{"formula": "AgAsS2", "sg": "R-3m", "xc": "DFT (PBE)", "volume [Å³ per atom]": 19.2, "expt.": "AgAsS2 (R-3): volume 21.44 Å³/atom (diffraction)"}
{"formula": "TaSe2", "case": "two-dimensional structure", "xc": "r2SCAN meta-GGA", "work function [eV]": 4.74}